Simulation summary

## InSc3O6 [No. 148]
DFT-r2SCAN results
compression modulus: 177 GPa

## NbNa4O4 [No. 13]
DFT-r2SCAN results
compression modulus: 51 GPa

## AgY2KO4 [No. 164], temperature: 300
DFT-r2SCAN results
largest eigenvalue of κ_lat (r2SCAN, phonon BTE, T = 300 K): 9.98 W/(m·K)
isotropic average of the lattice thermal conductivity tensor at 300 K without isotopic disorder (phonon Boltzmann equation, r2SCAN meta-GGA): 8.34 W/(m·K)
relative weight of four-phonon processes in the scattering of heat-conducting phonons at 300 K (r2SCAN Boltzmann transport): 9.1 %
MFP below which phonons contribute 50% of κ_lat at 300 K (r²SCAN, BTE): 24.1 nm
κL along a at 300 K (BTE, r2SCAN): 9.98 W/(m·K)
lattice thermal cond. κ_latt ∥ b (T = 300 K, r2SCAN, Boltzmann eq.): 9.98 W/(m·K)

## GaNiTa [No. 216], temperature: 300
Boltzmann equation in PET-MAD, on a structure that the potential relaxed and DFT didn't results
mean lattice thermal conductivity κL at 300 K (BTE, machine learning potential): 20.35 W/(m·K)
lattice thermal conductivity (LTC) along the highest-LTC direction, MLFF-based BTE, 300 K: 20.35 W/(m·K)
lattice thermal conductivity along the least conductive direction at 300 K (BTE, machine-learned potential): 20.35 W/(m·K)
MLIP-based Boltzmann-transport lattice thermal conductivity anisotropy (highest/lowest direction) at 300 K: 1.00
orientation-averaged phonon thermal conductivity at 300 K excluding phonon-isotope scattering (BTE with MLIP force constants): 20.58 W/(m·K)
mean relative phonon linewidth at 300 K (BTE, machine-learning potential): 0.60 %

## Ga13O6Se9 [No. 5]
DFT-r2SCAN results
volume per atom: 20.3 A^3/atom

## HfGe4S6 (13-41) [No. 161]
r2SCAN+rVV10 results
remark: perhaps lowered by a distortion
surface energy: 0.23 J/m²

## Ni6SbO8 [No. 225]
DFT-r2SCAN results
volume per atom: 10.2 A^3/atom

## WSn4O11 [No. 2], temperature: 300
DFT-HSE06 results
κL along c at 300 K (HSE06, phonon BTE): 17.27 W/(m·K)

## TiAlScBeO6 [No. 33]
DFT-r2SCAN results
ρ: 3.86 g/cc
atomisation energy per atom: 6.70 eV per atom

## calcium zirconium phosphate [No. 148]
DFT-r2SCAN results
enthalpy of formation: -3.02 eV per atom

## Al4TeS8 [No. 216]
DFT-r2SCAN results
net magnetic moment μ: 0.00 μB per atom

## PtCu2Y2Sr2BaO10 [No. 8]
r2SCAN+U results
calculated bandgap energy: 1.86 eV

## TeSe5 [P1]
r2SCAN+rVV10 results
net magnetic moment μ: 0.00 μB per atom

## V2Mn2Pb3SiO12 [No. 142]
r2SCAN+U results
calculated Eg^dir: 1.89 eV

## ZnNH2F [No. 33]
r2SCAN, of the electrons alone, at long wavelengths results
birefringence magnitude: 0.118
refractive index: 1.629

## SnKSb [No. 186]
DFT-HSE06 results
volume per atom: 37.2 A^3/atom
lab value: volume = 35.89 Å³/atom (diffraction)

## SmKO2 [No. 166]
r2SCAN+rVV10 results
ρ: 5.46 g/cc
energy above the lowest-energy combination of other phases: -141 meV atom⁻¹
lab value: density = 5.45 g/cm³ (α-NaFeO2 type, X-ray density)

## ZnLiBS3 [No. 9]
r2SCAN, for one domain at 0 K results
magnitude of the longitudinal piezoelectric coefficient d33 along c: 10.9 pC/N

## AlRe2 [No. 139]
DFT-r2SCAN results
net magnetic moment μ: 0.00 μB per atom

## caesium tungstate (001) [No. 62]
DFT-r2SCAN results
surface energy: 0.21 J/m²

## Zr6S [F222]
DFT-r2SCAN results
calculated bandgap energy: 0.00 eV

## VTaO5 [No. 9]
r2SCAN+U+rVV10 results
shear modulus: 75 GPa
E: 188 GPa

## MoTiKRbN4 (012) [No. 29]
DFT-r2SCAN results
remark: may be polar
surface energy: 1.10 J/m²

## Pt2K2Ge [No. 15]
DFT-r2SCAN results
shear modulus: 22 GPa
E: 58 GPa

## GaMnCsF7 (20-1) [No. 5]
DFT-r2SCAN results
surface energy: 0.43 J/m²

## Al4Li4Na12GeTe12 [No. 197]
DFT-HSE06 results
volume per atom: 29.1 A^3/atom

## GaIn2NaSe3 [No. 58]
r2SCAN with independent particles and HSE06's gap, where absorption reaches 1 per μm results
remark: by direct transitions alone, 0.07 eV above the indirect gap
E(α = 1 μm⁻¹): 1.44 eV

## CuAu-ordered Ga2AsP [P-4m2]
DFT-r2SCAN results
volume per atom: 21.4 A^3/atom

## AlTc3Mo2W [No. 123]
the bands' velocities (r2SCAN, with PBEsol's spin-orbit correction) results
Drude plasma frequency from r2SCAN, SOC-corrected where applicable: 3.57 eV

## vanadyl difluoride [No. 63]
r2SCAN+U+rVV10 results
maximum local magnetic moment: 0.72 Bohr magnetons
μ0M: 0.00 T
lowest energy among non-FM spin configurations, referenced to FM: -15 meV per magnetic atom

## NiHfSi [No. 62]
PBEsol, harmonic results
lowest Γ-point optical phonon frequency (PBEsol, negative if imaginary): 110 cm⁻¹
highest Γ-point phonon frequency without LO-TO splitting (PBEsol): 405 cm⁻¹
PBEsol frequency of the softest cell-doubling mode (negative values denote imaginary modes): 73 cm⁻¹
PBEsol frequency of the most unstable phonon mode (negative, or 0 if no mode is unstable): 0 cm⁻¹
upper edge of the PBEsol phonon spectrum: 418 cm⁻¹
average phonon wavenumber in GGA-PBEsol: 226 cm⁻¹

## TiYGe [No. 139], gap: HSE06, wavelength: 365, period: 100, width: 30, height: 150
r2SCAN, with independent particles results
optical constant n of the film at a wavelength of 365 nm: 2.51
optical constant k of the film at 365 nm: 1.90